Computed values

formula  space group  method  cell volume per atom [Å^3/atom]  experiment
V$_{4}$Ga$_{3}$Si$_{5}$  #1  r²SCAN  15  -
MnP-type PdSi  Pnma  GGA-PBEsol  15  volume = 14.65 Å³/atom (diffraction)
Mg3Y2CuAu  Amm2  PET-OMat-S (machine-learned potential)  23  -
Ta$_{2}$CN  #187  r²SCAN  11  -
Y$_{6}$In$_{5}$Ga  #65  PET-OMat-S (machine-learned potential)  26  -
Sr2V2O7  C2/m  GGA-PBEsol  16  Sr2V2O7 (P41): volume = 14.50 Å³/atom (diffraction)
Na2Fe2OSe2  I4/mmm  r²SCAN  17  -
La$_{2}$O$_{3}$  #167  LDA  17  La2O3 (Ia-3): volume = 18.62 Å³/atom (diffraction)
La$_{4}$Y$_{6}$PdPt$_{3}$  #1  GGA-PBEsol  27  -
Sc$_{2}$Ag$_{2}$C  #166  GGA-PBEsol  17  -
Zn2CdS3  Cmc21  SevenNet-0 (machine-learned potential)  22  -
Bi2O2Se  I4/mmm  HSE03+SOC  18  volume = 18.49 Å³/atom (diffraction)
ZnSiCS  P3m1  GGA-PBEsol  14  -
Sc4Pt2CuZn  C2/m  HSE06  18  -
Co$_{3}$NiPt$_{4}$Se$_{16}$  #1  rVV10  20  -
Ca$_{5}$ZnPb$_{3}$  #193  PET-OMAD-S (machine-learned potential)  29  -
Pd$_{8}$Cu  #139  r²SCAN  15  -
Mg$_{2}$Ti$_{3}$In  #38  r²SCAN  19  -
PtAu$_{3}$  #47  r²SCAN+SOC  17  -
WSSe  #187  r²SCAN+D3(BJ)  19  -
Pt$_{3}$Li  #166  vdW-DF3-opt1  14  -
Fe$_{5}$Co$_{3}$Pd$_{2}$  #123  PET-OMat-S (machine-learned potential)  12  -
Pt$_{4}$Cd$_{3}$Al  #69  SevenNet-0 (machine-learned potential)  17  -
KRhS2  C2/m  PET-OMat-S (machine-learned potential)  21  -